Calculated properties

BaNb<sub>3</sub>O<sub>9</sub>Sr<sub>2</sub> (#123) by MACE-MPA-0 (machine-learned potential) → shear modulus (Hill average) 73.62 GPa, Young's modulus (Hill average) 192.4 GPa, elastic constant C11 319.4 GPa, elastic constant C12 90.33 GPa, elastic constant C13 89.13 GPa, elastic constant C33 317.3 GPa
S<sub>5</sub>SeZn<sub>6</sub> (#115), under uniaxial strain of +1.5% in the [110] direction by Stillinger-Weber (force field) → volume 20 Å³ per atom
B<sub>4</sub>N<sub>3</sub>P (#187) by DFT (LDA) (remark: without LO-TO splitting) → top optical phonon 1680 cm⁻¹
alpha-Zr by DFT-r2SCAN → volume 24 Å³ per atom [lab value: volume 23.28 Å³/atom (diffraction)]
ordered ZnS<sub>0.5</sub>Se<sub>0.5</sub> (#156) by DFT-PBEsol → calculated band gap 1.5 eV
MnPS<sub>3</sub> (#12), under uniaxial strain of -1.5% in the [100] direction by rev-vdW-DF2 → lattice constant a 5.904 Å, lattice constant b 10.45 Å, lattice constant c 6.688 Å, density 3.061 g/cm³, mean distance to the nearest neighbour 2.144 Å, shortest distance from P to its first shell of neighbours 2.037 Å [lab value: MnPS3 (C2/m): a = 6.08 Å (on the paper's own axes)]
CSi9 (Imm2) by GFN1-xTB (tight binding) → elastic Debye temperature 589.6 K
β-SnTe by rev-vdW-DF2 → shear modulus (Hill average) 26.84 GPa, Young's modulus (Hill average) 65.72 GPa, elastic constant C11 113.3 GPa, elastic constant C12 2.89 GPa, elastic constant C44 15.81 GPa [lab value: shear modulus 20.8 GPa (isotropic average of measured elastic constants), Young's modulus 51.2 GPa (ultrasonic pulse echo), C11 112.5 GPa (298 K), C12 7.5 GPa (298 K), C44 11.72 GPa (298 K)]